DFT results

YCo₃O₆ (C2/m, No. 12)
functional: r2SCAN
average volume per atom: 11 A^3/atom

Au₂Al₇N₇ (P3m1, No. 156)
functional: r2SCAN
average volume per atom: 12 A^3/atom

mercury(II) fluoride (Fm3̄m, No. 225)
functional: r2SCAN
average volume per atom: 14 A^3/atom
measured: volume 14.17 Å³/atom (diffraction)

hafnium tungstate (C2/c, No. 15)
functional: HSE06
average volume per atom: 16 A^3/atom

chalcopyrite AuInS₂
functional: r2SCAN+rVV10
average volume per atom: 24 A^3/atom

Cs₂HgCd₄SnSe₈ (C2/c, No. 15)
functional: r2SCAN+rVV10
average volume per atom: 32 A^3/atom

Au₄WO₅ (I4̄, No. 82)
functional: r2SCAN+U
average volume per atom: 19 A^3/atom

NiWSe₂Cl₂ (P3m1, No. 156)
functional: r2SCAN+rVV10
average volume per atom: 20 A^3/atom